When ordered Sn$_{0.25}$Ge$_{0.125}$Si$_{0.625}$ (Pm, monoclinic) (biaxial ε$_∥$ = +4.5%, (100) plane) is calculated with DFT (r2SCAN), the mean atomic volume is 25.5 Å³/atom.

When B20 RuGe is calculated with SCAN, the mean atomic volume is 14.1 Å³/atom.

We ran DFT-PBEsol on Ta2Se5 (Pbam) and found that its mean atomic volume is 28.3 Å³/atom.

We ran SevenNet-l3i5 (machine-learned potential) on Mn2ZrTiO6 (R3) (remark: not the ground state) and found that its mean atomic volume is 12.0 Å³/atom.

When SrTiO3 (I4/mcm) is measured, the volume is 11.84 Å³/atom (diffraction). When antiferrodistortive SrTiO$_3$ is calculated with MACE-MPA-0+D3(BJ) (machine-learned potential), the mean atomic volume is 12.0 Å³/atom.

When Pb2SeTe (R-3m) is calculated with DFT-PBE, the mean atomic volume is 32.4 Å³/atom.

We ran DFT (r2SCAN) on In$_2$AlP$_2$As (P3m1, trigonal) and found that its mean atomic volume is 24.8 Å³/atom.

When Ge2Ga2Te5 (P-3m1) is calculated with rVV10, the mean atomic volume is 28.6 Å³/atom.

We ran CHGNet 0.3.0 (machine-learned potential) on ordered W$_{0.5}$Mo$_{0.5}$O$_3$ (P4cc, tetragonal) (biaxial ε$_∥$ = -0.5%, (100) plane) and found that its mean atomic volume is 14.4 Å³/atom.

When HfV (P$\bar{6}$m2, hexagonal) is calculated with rVV10, the mean atomic volume is 18.7 Å³/atom.

When ordered AlAs$_{0.875}$Sb$_{0.125}$ (Pm, monoclinic) (-2.4% [010] uniaxial strain) is calculated with MACE-MPA-0 (machine-learned potential), the mean atomic volume is 23.9 Å³/atom.

We ran r2SCAN+D3(BJ) on LiPO$_2$ (P3m1, trigonal) and found that its mean atomic volume is 11.8 Å³/atom.